First-principles data

When Cd2SSe in R-3m is calculated with DFT (PBE), the volume per atom is 22.3 Å³ per atom.

When O6Pb2SnZr in P4/mmm is calculated with DFT (PBE), the calculated density is 8.323 g/cm^3, the average nearest-neighbor distance is 2.237 Å, the a is 4.172 Å, the lattice parameter c is 8.257 Å and the average distance from the Zr site to its 6 nearest neighbors is 2.087 Å.

We ran SevenNet-l3i5 (machine-learned potential) on SeZn and found that its bulk modulus B is 58 GPa. As measured, it has a bulk modulus of 60 GPa (zincblende).

When CuNiRu in Fmm2 (under 10 GPa) is calculated with DFT (LDA), the DOS near EF (about ±0.2 eV) is 1.327 states/eV per atom and the mean carrier speed at the Fermi energy is 2.765 10⁵ m/s.

We ran PW91 on AuMnC2O6 in R-3 (at 20 GPa) (remark: doubtful: the cell isn't fully relaxed) and found that its volume per atom is 9.2 Å³ per atom.

We ran PET-OMAD-S (machine-learned potential) on CuNaSc2Te4 in P4/mmm and found that its bulk modulus B is 56 GPa.

We ran DFT (PBE) on N2NbV in P3m1 (under biaxial strain of +0.5% in the (0001) plane) and found that its εzz (z normal to the (0001) plane) is -0.210 %.

We ran SevenNet-0 (machine-learned potential) on Mg2OS in P4/mmm and found that its heat of formation is -1.70 eV per atom.

When TaTi3Si4 in Pmmm is calculated with DFT (r2SCAN), the DOS near EF (about ±0.2 eV) is 0.546 states/eV per atom.

When hcp Al in P63/mmc is calculated with SevenNet-l3i5 (machine-learned potential), the volume per atom is 16.5 Å³ per atom. Experiment gives Al (Fm-3m) a volume of 16.60 Å³/atom (diffraction).

When Al2AsP in R3m is calculated with revPBE+D3(BJ), the C13 is 43.51 GPa, the C33 is 166.5 GPa, the C44 is 40.50 GPa, the ν_VRH is 0.269, the empirical Vickers hardness estimate is 6.975 GPa and the longitudinal wave velocity of the polycrystalline aggregate is 6.780 km/s.

When MgO2Zn in P3m1 is calculated with hybrid DFT (HSE06), the calculated energy gap is 3.41 eV. In experiments on Mg0.5Zn0.5O (alloy), the band gap is 4.5 eV (film).

When wurtzite AlN in P63mc is calculated with r2SCAN+D3(BJ), the calculated energy gap is 5.01 eV. Measurements on AlN (P63mc) find a band gap of 6.28 eV.

When Li2NbO6Ta in R3 is calculated with DFT (PBE), the calculated direct band gap is 4.116 eV.

We ran revPBE+D3(BJ) on InPbTe2 in P4/mmm and found that its DOS near EF (about ±0.2 eV) is 0.401 states/eV per atom and its mean carrier speed at the Fermi energy is 5.701 10⁵ m/s.

When Al3CaCrZn6 in P6_3/mmc is calculated with DFT (PBE), the maximum spin magnetic moment on a single atom is 2.630 μB.

When InAl2 in P-3m1 is calculated with DFT (PBE), the volume per atom is 20.4 Å³ per atom.

We ran DFT (PBE) on Cu2FN in P-4m2 (+3.6% strain applied along the [110] axis) and found that its a is 2.954 Å, its lattice parameter c is 5.588 Å, its calculated density is 5.465 g/cm^3, its average nearest-neighbor distance is 1.963 Å, its smallest first-neighbour distance of nitrogen is 1.887 Å and its distance from N to its farthest first-shell neighbor is 1.887 Å.

We ran DFT (PBEsol) on Al2Ga3InN6 in Cm and found that its heat of formation is -0.79 eV per atom.

When AgCo3Ni2 in P-3m1 (keeping the Co3Ni2Cu lattice) is calculated with PW91, the calculated energy gap is 0.00 eV.

We ran DFT (PBE) on AsNbPTa in Imm2 (under biaxial strain of +1.6% in the (001) plane) and found that its DOS near EF (about ±0.2 eV) is 0.182 states/eV per atom, its energy difference ΔE with respect to the unstrained lattice is 8.716 meV atom⁻¹ and its half-trace of the in-plane stress tensor (compression negative) is 5.267 GPa.

We ran PET-OMAD-S (machine-learned potential) on Ge2P4Si in P2_1/m and found that its volume per atom is 22.2 Å³ per atom.

We ran DFT (r2SCAN) on SbNi6PO12 in F-43m and found that its maximum spin magnetic moment on a single atom is 1.480 μB.

When marcasite-type FeSe2 in Pnnm is calculated with DFT (LDA), the G_Hill is 110.3 GPa and the E_Hill is 265.8 GPa.

We ran PET-OMAD-S (machine-learned potential) on Br4Cs6O in R-3c (under biaxial strain of -1.6% in the (0001) plane) and found that its energy difference ΔE with respect to the unstrained lattice is 1.496 meV atom⁻¹ and its half-trace of the in-plane stress tensor (compression negative) is -0.372 GPa.

We ran RPBE on CsCl-type AlRh (remark: doubtful) and found that its mean carrier speed at the Fermi energy is 4.932 10⁵ m/s.

When TlSbGe2N4 in I-4 is calculated with DFT (PBEsol), the calculated energy gap is 0.00 eV.

When CuPt-ordered In2PAs in R3m (+0.5% uniaxial strain along [0001]) is calculated with GFN1-xTB (tight binding), the volume per atom is 27.3 Å³ per atom.

When a sheet of Hf2S10Zr3 (in-plane εxx = εyy = +2.4%) is calculated with PET-MAD-S 1.6 (machine-learned potential) (remark: without LO-TO splitting), the ω_max(Γ) is 344 cm^-1.

We ran DFT (PBEsol) on BFe in Pnma (under biaxial strain of -0.5% in the (001) plane) and found that its magnetic moment is 0.55 μ_B/atom. Measurements on unstrained BFe (BFe type, Pnma) find a saturation moment per atom of 0.56 μB (bulk magnetic measurements).

When ZrSi2O6 in C222 is calculated with DFT (r2SCAN), the calculated energy gap is 5.59 eV.

We ran DFT (r2SCAN) on BrCsI2Sn perovskite in P4/mmm (under biaxial strain of -0.75% in the (001) plane) (remark: doubtful) and found that its energy difference ΔE with respect to the unstrained lattice is 0.861 meV atom⁻¹.